2H-tin disulfide [#164] was studied in r2SCAN+rVV10, where its κ_L along a at 300 K (BTE, r2SCAN) equals 16.15 W m-1 K-1, its r2SCAN lattice thermal conductivity κ_L in the b direction at 300 K from the phonon Boltzmann equation equals 16.15 W m-1 K-1, its lattice thermal conductivity κ_L in the c direction at 300 K from the phonon BTE with the r2SCAN functional equals 2.32 W m-1 K-1, its phonon mean free path at which the normalized cumulative κ_L reaches 0.5 (BTE with r2SCAN, T = 300 K) equals 65.0 nm, its r2SCAN-BTE orientationally averaged lattice thermal conductivity at 300 K in the isotopically pure limit equals 11.76 W m-1 K-1 and its four-phonon contribution to the total scattering rate of heat-carrying phonons at 300 K (BTE, r2SCAN) equals 4.0 %. As measured, SnS2 (P-3m1) has a thermal conductivity of 3.45 W/(m K) (nanostructure, 16 nm, in the basal plane, 295 K, microfabricated thermoelectric measurement platform).